According to DFT-PBE, monoclinic HfO2 [P21/c] has a computed minimum direct band gap of 4.112 eV. Experiment gives it a smallest direct gap of 5.61 eV (monoclinic, powder, 300 K, diffuse reflectance).
At the PBE0@PBE level, HInO2 [Pmn21] shows a computed minimum direct band gap of 3.941 eV. Experimentally, it has an optical gap of 3.7 eV (at an unstated temperature, by diffuse reflectance, on a powder).
According to PBE0, Sn2CSi5 [Cmm2] (-2.25% uniaxial strain along [010], other dimensions held) (remark: doubtful: the k-points may have missed a band edge, or a crossing of bands) has a computed minimum direct band gap of 0.357 eV.
According to hybrid DFT (HSE06), MgBi2SnO6 [Cm] has a computed minimum direct band gap of 4.300 eV.
At the DFT (LDA) level, rutile (titanium dioxide) (biaxially strained by +2.4% in the (001) plane) shows a computed minimum direct band gap of 1.905 eV. When unstrained TiO2 (rutile, P42/mnm) is measured, the smallest direct gap is 3.2 eV.
At the HSEsol level, ordered ZrGe₀.₅Si₀.₅O₄ [I-4] shows a computed minimum direct band gap of 6.175 eV.
According to DFT (LDA), thallium lead iodide [Pm-3m] has a computed minimum direct band gap of 0.993 eV. Experiment gives TlPbI3 (Cmcm) a band gap of 2.3 eV.
At the DFT (r2SCAN) level, ordered WS₁.₅Se₀.₅ [Cm] (biaxially strained by -1% in the (100) plane) shows a computed minimum direct band gap of 1.591 eV.
At the GW (G₀W₀@PBE) level, Ga₂AlAs₃ [P3m1] (uniaxial strain ∥ [11-20]: +2%) shows a computed minimum direct band gap of 1.009 eV.
According to PBE0, In₂AlAs₂Sb [P3m1] (external pressure of 4 GPa) has a computed minimum direct band gap of 0.979 eV.
According to hybrid DFT (HSE06), Al₂PCl [P3m1] has a computed minimum direct band gap of 1.523 eV.
At the HSE06@PBE level, CdZnW2O8 [P2] (-3% biaxial strain in the (010) plane) shows a computed minimum direct band gap of 4.756 eV.
According to HSE06@PBE, ordered W₀.₅Mo₀.₅O₃ [P4/nmm] (biaxially strained by -0.5% in the (110) plane) has a computed minimum direct band gap of 1.438 eV.
According to DFT (r2SCAN), Sr₃Ti₂SnO₉ [P4/mmm] (biaxially strained by +4.5% in the (001) plane) has a computed minimum direct band gap of 2.470 eV.
According to HSE06@PBE, ordered LiTa₀.₅Nb₀.₅O₃ [R3] (external pressure of 5 GPa) has a computed minimum direct band gap of 6.005 eV.
At the WC level, sodium yttrium fluoride [R-3m] shows a computed minimum direct band gap of 7.120 eV.